DFT results

Task: estimate the DFT-PBE result for Pb2TiSnO6 (I4mm) (+1% biaxial strain in the (001) plane).
Answer: volume 14.9 Å³ per atom

Q: What does DFT-PBEsol give for ST12 C?
A: The volume is 5.6 Å³ per atom.
In experiments on C (Fd-3m), the volume is 5.67 Å³/atom (323 K, diffraction).

Task: estimate the CHGNet 0.3.0 (machine-learned potential) result for tetragonal calcium cobalt nickel phosphide CaCoNiP2 (I-4m2) (+3.6% [001] uniaxial strain).
Answer: volume 14.3 Å³ per atom

Task: estimate the DFT (LDA) result for zinc-blende CdTe (F-43m).
Answer: volume 33.6 Å³ per atom
Measurements on CdTe (F-43m) find a volume of 34.01 Å³/atom (diffraction).

Task: estimate the DFT-PBE result for fluorite-type CoSi2 (Fm-3m).
Answer: volume 12.8 Å³ per atom
In experiments on CoSi2 (Fm-3m), the volume is 12.87 Å³/atom (diffraction).

Task: estimate the MACE-MPA-0 (machine-learned potential) result for monoclinic titanium platinum palladium silicide Ti2PtPdSi4 (Pm) ((100) biaxial strain, ε = -2.4%) (remark: doubtful: it relaxed to a cell whose proportions differ from the given one's by over 8%).
Answer: volume 15.6 Å³ per atom

Q: What does DFT-PBE give for hexagonal zinc scandium oxide Zn2Sc2O5 (P63/mmc)?
A: The volume is 12.6 Å³ per atom.

Q: What does DFT-PBEsol give for trigonal Al2CNTi4 (P-3m1) ((0001) biaxial strain, ε = +1.5%)?
A: The volume is 13.5 Å³ per atom.